DFT (r2SCAN) predicts that orthorhombic MnSrSiO4 (#19) has a computed band gap on the k-point mesh, which may exceed the true gap (0 if below 0.1 eV) of 2.97 eV.

PET-MAD-S 1.6 (machine-learned potential) gives hexagonal Mg2Y (#191) a lowest optical-branch frequency at the BZ center (negative for an imaginary mode) of 60.28 1/cm.

PET-OMat-S (machine-learned potential) predicts that wurtzite aluminum arsenide (#186) has an isotropic shear modulus μ (Hill approximation) of 40.38 GPa, a Young's modulus (Voigt–Reuss–Hill average) of 100.9 GPa and an energy relative to zinc blende of 2.68 meV/atom. In the lab, AlAs (F-43m) shows a shear modulus of 42.4 GPa and a Young's modulus of 116 GPa.

PET-OMat-S (machine-learned potential) predicts that hexagonal PtRu (#187) has a cell volume per atom of 15 Å³ per atom.

PET-OMat-S (machine-learned potential) gives orthorhombic AlIn2P2Sb (#44) (remark: without LO-TO splitting) a highest-frequency Γ mode without LO–TO splitting of 355 1/cm.

PET-OMat-S (machine-learned potential) gives hexagonal delafossite copper scandium oxide ((0001) biaxial strain, ε = -3%) a cell volume per atom of 12 Å³ per atom. In the lab, unstrained CuScO2 (P63/mmc) shows a volume of 12.78 Å³/atom (200 K, diffraction).

DFT-PBEsol predicts that hexagonal FeCo (#187) has an a-axis lattice constant of 2.422 Å, a unit-cell edge length c of 3.864 Å, a ρ_calc of 9.710 g/cm3 and a mean distance to the closest neighbouring atom of 2.385 Å. When FeCo (phase not stated) is measured, the density is 8.031 g/cm³.

DFT-PBE predicts that rutile hafnium oxide (#136) has a computed direct band gap of 3.902 eV. Experimentally, HfO2 (monoclinic, P21/c) has a smallest direct gap of 5.61 eV (powder, 300 K, diffuse reflectance).

DFT-PBEsol gives Ag (Im-3m) a ρ_calc of 10.70 g/cm3, a mean distance to the closest neighbouring atom of 2.792 Å, an a-axis lattice constant of 3.223 Å and a ⟨dNN⟩ (Ag site, 8-fold coordination) of 2.792 Å. In the lab, Ag (cubic close-packed, Fm-3m) shows a density of 10.5 g/cm³.

PET-OMat-S (machine-learned potential) predicts that monoclinic WNbTaSi6 (#3) has an isotropic shear modulus μ (Hill approximation) of 134.1 GPa and a Young's modulus (Voigt–Reuss–Hill average) of 326.0 GPa.

PBE0@PBE gives trigonal ordered In0.75Ga0.25Se (#156) a computed bandgap of 1.6 eV.

MACE-MPA-0+D3(BJ) (machine-learned potential) gives hexagonal scandium nitride (#186) (in the InN lattice) a B0 of 72 GPa. As measured, ScN (Fm-3m) has a bulk modulus of 221 GPa (powder, synchrotron XRD in a diamond anvil cell to 53.9 GPa).

PBE+D3(BJ) predicts that monoclinic MoTaAs2Cl2 (#8) (+2.4% uniaxial strain parallel to [001]) has an a-axis lattice constant of 12.75 Å, a cell parameter along the b axis of 3.102 Å, a unit-cell edge length c of 5.874 Å, a ρ_calc of 7.240 g/cm3, a mean distance to the closest neighbouring atom of 2.499 Å and a minimum distance from Cl to its nearest neighbors of 2.442 Å.

SevenNet-l3i5 (machine-learned potential) gives tetragonal Th3Ge2 (#127) a formation energy per atom of -0.7 eV atom⁻¹.

SCAN gives YCrO4 (I41/a) (+2% biaxial strain in the (001) plane, other dimensions held) a computed bandgap of 0.0 eV.

PET-OMAD-S (machine-learned potential) predicts that a two-dimensional crystal of yttrium chloride (both in-plane lattice constants changed by +1.5%) has a strain energy per atom of 1.736 meV/atom and a mean in-plane 2D stress (positive = tensile) of 0.348 N/m.

optB88-vdW predicts that Ge2BiAsTe5 (P3m1) has a cell volume per atom of 31 Å³ per atom.

PET-MAD-S 1.6 (machine-learned potential) predicts that wurtzite zinc selenide ((0001) biaxial strain, ε = -1.5%) has a cell volume per atom of 22 Å³ per atom. When unstrained ZnSe (P63mc) is measured, the volume is 22.39 Å³/atom (diffraction).

DFT-PBEsol gives orthorhombic Ni2PtFe (#47) a net spin moment of 1.1 μ_B/atom.

AM05 predicts that tetragonal NbTaK2O6 (#123) (remark: doubtful) has a directional harmonic mean hole mass ⟨1/mh*⟩⁻¹ of 1.471 mₑ.

PBE+U predicts that monoclinic ScInCu2O4 (#10) has a directional harmonic mean hole mass ⟨1/mh*⟩⁻¹ of 2.886 mₑ.

AM05 predicts that rutile TiO2 (P42/mnm) (+2% uniaxial strain along [001]) has a computed bandgap of 1.8 eV. As measured, unstrained TiO2 (rutile, P42/mnm) has a band gap of 3.05 eV (approximate).

DFT-PBE gives CdZn2S3 (P3m1) a cell volume per atom of 22 Å³ per atom.

DFT (LDA) predicts that tetragonal iron(II) oxide (#131) (remark: not the ground state) has a net spin moment of 1.1 μ_B/atom.